crystal & space group & system & theory & remark & result & experimental value \\
\hline
AlB$_{2}$P$_{2}$Sb & P3m1 & - & WC & - & electron effective mass m* 0.36 m₀ & - \\
Ni$_{2}$Cu & P-3m1 & +1.5% equibiaxial strain in (0001) & AM05 & - & mean density of states in a window of roughly ±0.2 eV centred on E$_{F}$ 1.411 states/eV per atom; average Fermi velocity 2.368 10⁵ m/s; DOS spin polarization near E$_{F}$ -68.44 %; maximum spin magnetic moment on a single atom 0.441 μ_B; ΔE vs. the undeformed cell 7.766 meV per atom; mean in-plane stress (negative in compression) 6.736 GPa & - \\
Se (selenium) & R-3m & - & vdW-DF2 & - & atomic volume 30.6 Å^3/atom & Se (P21/c): volume 29.25 Å³/atom (150 K, diffraction) \\
Ag3BrI2 & Imm2 & - & DFT (PBEsol) & - & computed smallest valence-to-conduction band gap at the same k-point 1.060 eV & - \\
HfTiRuNi & P4mm & - & DFT-LDA & - & mean density of states in a window of roughly ±0.2 eV centred on E$_{F}$ 0.833 states/eV per atom; average Fermi velocity 3.299 10⁵ m/s & - \\
C$_{5}$H$_{5}$BO$_{4}$ & P2$_{1}$/c & +1.2% equibiaxial strain in (001) & r2SCAN+D3(BJ) & - & atomic volume 9.7 Å^3/atom & unstrained C5H5BO4 (P21/c): volume 9.85 Å³/atom (100 K, diffraction) \\
FePtNi14 & Amm2 & - & EAM (force field) & - & atomic volume 11.1 Å^3/atom & - \\
Ca$_{3}$ZnTaNbO$_{9}$ & P3m1 & - & DFT (PBEsol) & doubtful & hole eff. mass (directional harmonic avg.) 0.885 m₀ & - \\
SrCo$_{4}$P$_{3}$ & P4/mmm & - & HSEsol & - & computed E$_{gap}$ 0.00 eV & - \\
BiF$_{3}$ (bismuth fluoride) & Cmcm & - & optB88-vdW & - & computed smallest valence-to-conduction band gap at the same k-point 4.838 eV & - \\
hexagonal TlRbLa₂O₄ & #187 & - & GW (G0W0@r2SCAN) & - & computed E$_{gap}$ 3.08 eV & - \\
MgSn$_{5}$O$_{6}$ & P4mm & at 1.5 GPa & HSE06@PBE & - & computed smallest valence-to-conduction band gap at the same k-point 2.094 eV & - \\
NiCuGaAl & F-43m & - & PET-OMat-S (machine-learned potential) & - & atomic volume 12.7 Å^3/atom & - \\
Mn4P2O9 & Pnma & - & DFT (r2SCAN) & - & net magnetization 1.33 μ_B/atom & - \\
C$_{6}$N$_{4}$ (TCNE) & P2$_{1}$/c & +0.8% equibiaxial strain in (010) & PBEsol+D3(BJ) & - & electron effective mass m* 1.52 m₀ & - \\
Ba$_{4}$CuNiF$_{12}$ & C2/m & - & DFT (PBEsol) & doubtful & net magnetization 0.06 μ_B/atom & - \\